First-principles data

Cu₃In₂AlO₆ (copper indium aluminum oxide) [C2/m] by TPSSh => theoretical E_g (direct) 1.658 eV
Al5As4Sb [I-4m2], -1% uniaxial strain along [001] by PBEsol+D3(BJ) => theoretical E_g (direct) 1.157 eV
ordered PbS₀.₄Se₀.₆ [I4/mmm], +3% biaxial strain in the (001) plane, other dimensions held by GW (G0W0@HSE06) => theoretical E_g (direct) 0.942 eV
Al2SiO5 [Cmcm], on the lattice of Al2TiO5 by DSH => theoretical E_g (direct) 8.294 eV; vs lab value: unstrained Al2SiO5 (Pnma): band gap 9.1 eV (single crystal, XPS valence edge plus core-level electron energy loss onset)
GeGaAsTe [P3m1] by r2SCANh (remark: doubtful: the step to a band edge, which was taken from another method's bands, may not hold here) => theoretical E_g (direct) 0.474 eV
ordered Cd₀.₅Hg₀.₅S [I4̄2d] by RS-DDH => theoretical E_g (direct) 1.153 eV
Pb₂CdS₃ (lead cadmium sulfide) [P3̄m1] by r²SCAN => theoretical E_g (direct) 1.129 eV
Cs2HfCl6 [Fm-3m] by HISS => theoretical E_g (direct) 6.343 eV; vs lab value: optical gap 5.6 eV (powder, photoluminescence excitation maximum of the intrinsic 375 nm emission)